{"compound": "thortveitite (Sc2Si2O7)", "method": "HSE06", "length of lattice vector a [Å]": 6.494, "cell length b [Å]": 8.513, "cell parameter along the c axis [Å]": 4.688, "calculated density [g/cm^3]": 3.391, "mean nearest-neighbour distance [Å]": 1.707, "∠(a, c) of the conventional cell [degrees]": 102.8, "experiment": "a = 6.503, b = 8.498, c = 4.682 Å (structure refinement, on the paper's own axes), density = 3.39 g/cm³"}